formula, symmetry, system, expt., functional, remark, result
L12 TaRh3, Pm-3m, -, -, LDA, -, net magnetization 0.00 Bohr magnetons per atom
graphite (carbon), "P63/mmc, No. 194", -, volume = 8.82 Å³/atom (diffraction), r²SCAN, -, atomic volume 9.2 A^3/atom
GdPd3, Pm-3m, -, "a = 4.092 Å (cubic AuCu3 type, 300 K, powder X-ray diffraction)", r2SCANh, -, unit-cell edge length a 4.110 Å
Fe2CoGa, "F-43m, No. 216", -, "Fe2CoGa (L2_1, Fm-3m): saturation moment per atom = 1.27 μB", r²SCAN, -, net magnetization 1.60 Bohr magnetons per atom
monoclinic lithium metaborate, -, -, volume = 9.26 Å³/atom (diffraction), vdW-DF2, -, atomic volume 9.8 A^3/atom
KEuPSe4, P21/m, -, -, BLYP, in its own antiferromagnetic order, net magnetization 0.00 Bohr magnetons per atom
half-Heusler TiCoSn, -, -, -, optB86b-vdW, -, spin moment of titanium 0.00 μ_B; spin moment of cobalt 0.00 μ_B
spinel cadmium dichromium tetraoxide, -, -, "a = 8.589 Å (cubic spinel, single crystal, 10 K, x-ray diffraction)", optB86b-vdW, -, unit-cell edge length a 8.612 Å
α-NbO2, I41/a, -, bulk modulus = 235 GPa, r²SCAN, -, bulk modulus B0 237 GPa
cubic ceric oxide, -, geometry optimized with r2SCAN, band gap = 3.2 eV (cubic), B3LYP, -, computed VBM–CBM gap 3.77 eV
Tl2O, R-3m, -, formation enthalpy = -42 kcal/mol (298 K), GGA-PBEsol, -, formation energy -0.56 eV/atom
Ba3InS4Cl, I4/mcm, -, -, revPBE, -, computed VBM–CBM gap 2.91 eV
siderite (FeCO3), R-3c, on the r2SCAN+U structure, "refractive index = 1.789 (calcite type, geometric mean of ordinary (twice) and extraordinary indices), size of the birefringence = 0.24 (siderite, at 589 nm)", HSE, "on the structure from r²SCAN+U, of the electrons alone, at long wavelengths", refractive index 1.79; Δn 0.232
B1 burnt lime, -, -, "refractive index = 1.84 (lime, cubic, at 589 nm)", r²SCAN, "of the electrons alone, at long wavelengths", refractive index 1.88; Δn 0.000
Ca2Ge, Pnma, -, Ca2Ge (P63mc): volume = 31.39 Å³/atom (diffraction), PBE0, -, atomic volume 28.1 A^3/atom
MoPt, Pmma, -, -, revTPSS, -, atomic volume 14.9 A^3/atom